{"formula": "Dy3GaO6", "sg": "#36", "case": "at T = 600 K", "xc": "r²SCAN", "a-axis lattice thermal conductivity [W m-1 K-1]": 2.9, "lattice thermal conductivity along the b axis [W m-1 K-1]": 2.5, "LTC along the c-axis [W m-1 K-1]": 3.6}
{"formula": "ZnCN2", "sg": "#166", "case": "at T = 300 K", "xc": "r²SCAN", "a-axis lattice thermal conductivity [W m-1 K-1]": 3.8, "lattice thermal conductivity along the b axis [W m-1 K-1]": 3.8, "LTC along the c-axis [W m-1 K-1]": 7.4}
{"formula": "YAgTe2O8", "sg": "#82", "case": "at T = 300 K", "xc": "r²SCAN", "a-axis lattice thermal conductivity [W m-1 K-1]": 2.4, "lattice thermal conductivity along the b axis [W m-1 K-1]": 2.4, "LTC along the c-axis [W m-1 K-1]": 1.7}
{"formula": "PbCl2-type CaF2", "case": "at T = 300 K", "xc": "r²SCAN", "a-axis lattice thermal conductivity [W m-1 K-1]": 2.9, "lattice thermal conductivity along the b axis [W m-1 K-1]": 2.9, "LTC along the c-axis [W m-1 K-1]": 2.7, "experimental value": "CaF2 (Fm-3m): thermal conductivity 9.71 W/(m K) (298 K); CaF2 (fluorite, Fm-3m): thermal conductivity 9.7 W/(m K) (300 K)"}
{"formula": "KGdW2O8", "sg": "#15", "case": "at T = 300 K", "xc": "r²SCAN", "lattice thermal conductivity [W m-1 K-1]": 2.4, "lattice thermal conductivity without isotope scattering [W m-1 K-1]": 2.4, "lattice thermal conductivity at a grain size of 100 nm [W m-1 K-1]": 2.0, "lattice component of thermal diffusivity [mm²/s]": 1.0, "isochoric heat capacity Cv [MJ/(m³ K)]": 2.35, "anharmonic linewidth/frequency (heat-capacity-weighted, %)": 2.0, "experimental value": "thermal conductivity 3.3 W/(m K) (295 K)"}
{"formula": "KYGeS4", "sg": "#4", "case": "at T = 600 K", "xc": "r2SCAN+rVV10", "lattice thermal conductivity [W m-1 K-1]": 0.69, "lattice thermal conductivity without isotope scattering [W m-1 K-1]": 0.69, "lattice thermal conductivity at a grain size of 100 nm [W m-1 K-1]": 0.63, "lattice component of thermal diffusivity [mm²/s]": 0.42, "isochoric heat capacity Cv [MJ/(m³ K)]": 1.63, "anharmonic linewidth/frequency (heat-capacity-weighted, %)": 6.5}
{"formula": "Mg2ZnWN4", "sg": "#121", "case": "at T = 600 K", "xc": "r²SCAN", "lattice thermal conductivity [W m-1 K-1]": 17, "lattice thermal conductivity without isotope scattering [W m-1 K-1]": 17, "lattice thermal conductivity at a grain size of 100 nm [W m-1 K-1]": 9.3, "lattice component of thermal diffusivity [mm²/s]": 5.8, "isochoric heat capacity Cv [MJ/(m³ K)]": 2.98, "anharmonic linewidth/frequency (heat-capacity-weighted, %)": 2.5}
{"formula": "LuTa3O9", "sg": "Pnma", "case": "at 600 K", "xc": "r²SCAN", "a-axis lattice thermal conductivity [W m-1 K-1]": 2.3, "lattice thermal conductivity along the b axis [W m-1 K-1]": 3.3, "LTC along the c-axis [W m-1 K-1]": 2.0}
{"formula": "In2AlAsSe3", "sg": "#8", "case": "at T = 300 K", "xc": "r2SCAN+rVV10", "a-axis lattice thermal conductivity [W m-1 K-1]": 3.6, "lattice thermal conductivity along the b axis [W m-1 K-1]": 7.0, "LTC along the c-axis [W m-1 K-1]": 3.7}
{"formula": "K4IrO4", "sg": "#12", "case": "at T = 300 K", "xc": "r²SCAN", "lattice thermal conductivity [W m-1 K-1]": 1.6, "lattice thermal conductivity without isotope scattering [W m-1 K-1]": 1.6, "lattice thermal conductivity at a grain size of 100 nm [W m-1 K-1]": 1.4, "lattice component of thermal diffusivity [mm²/s]": 0.84, "isochoric heat capacity Cv [MJ/(m³ K)]": 1.90, "anharmonic linewidth/frequency (heat-capacity-weighted, %)": 5.2}
{"formula": "ZnInAsTe", "sg": "#160", "case": "at T = 600 K", "xc": "r2SCAN+rVV10", "lattice thermal conductivity [W m-1 K-1]": 5.4, "lattice thermal conductivity without isotope scattering [W m-1 K-1]": 5.4, "lattice thermal conductivity at a grain size of 100 nm [W m-1 K-1]": 2.9, "lattice component of thermal diffusivity [mm²/s]": 3.7, "isochoric heat capacity Cv [MJ/(m³ K)]": 1.45, "anharmonic linewidth/frequency (heat-capacity-weighted, %)": 3.9}
{"formula": "SrCaMgSi2O7", "sg": "#4", "case": "at T = 300 K", "xc": "r²SCAN", "a-axis lattice thermal conductivity [W m-1 K-1]": 0.96, "lattice thermal conductivity along the b axis [W m-1 K-1]": 1.6, "LTC along the c-axis [W m-1 K-1]": 1.6}